{"formula": "Mg2MnRuN4", "sg": "P21/m, monoclinic", "xc": "DFT-r2SCAN", "largest atomic moment [μB]": 2.63, "magnetisation [T]": 0.00, "lead of parallel spins over the best other order [meV per magnetic atom]": -13}
{"formula": "Mn2CrTeS2", "sg": "Ibam, orthorhombic", "xc": "DFT-r2SCAN", "largest atomic moment [μB]": 4.07, "magnetisation [T]": 0.00, "lead of parallel spins over the best other order [meV per magnetic atom]": -156}
{"formula": "Ba3RuNb4O15", "sg": "P4/mbm, tetragonal", "xc": "DFT-r2SCAN", "largest atomic moment [μB]": 0.87, "magnetisation [T]": 0.00, "lead of parallel spins over the best other order [meV per magnetic atom]": -113}
{"formula": "KCuMoO4(OH)", "sg": "Pnma, orthorhombic", "xc": "DFT-r2SCAN", "largest atomic moment [μB]": 0.65, "magnetisation [T]": 0.00, "lead of parallel spins over the best other order [meV per magnetic atom]": -22}
{"formula": "Fe5BeB2", "sg": "I4/mcm, tetragonal", "xc": "DFT-r2SCAN", "largest atomic moment [μB]": 2.41, "magnetisation [T]": 1.78, "size of the spin polarisation at Fermi level [%]": 11, "lead of parallel spins over the best other order [meV per magnetic atom]": 151}
{"formula": "HgMnS2", "sg": "R3m, rhombohedral", "xc": "DFT-r2SCAN", "largest atomic moment [μB]": 4.18, "magnetisation [T]": 0.00, "lead of parallel spins over the best other order [meV per magnetic atom]": -81.4}
{"formula": "Fe11Co2Rh3", "sg": "Pm-3m, cubic", "xc": "DFT-r2SCAN", "largest atomic moment [μB]": 3.10, "magnetisation [T]": 2.24, "size of the spin polarisation at Fermi level [%]": 44, "lead of parallel spins over the best other order [meV per magnetic atom]": 131}
{"formula": "Mn2O3", "sg": "Pbca", "measured": "ordered moment 3.1 μB (for Mn, 2 K, neutron powder diffraction)", "xc": "r2SCAN+U", "largest atomic moment [μB]": 3.43, "magnetisation [T]": 1.76}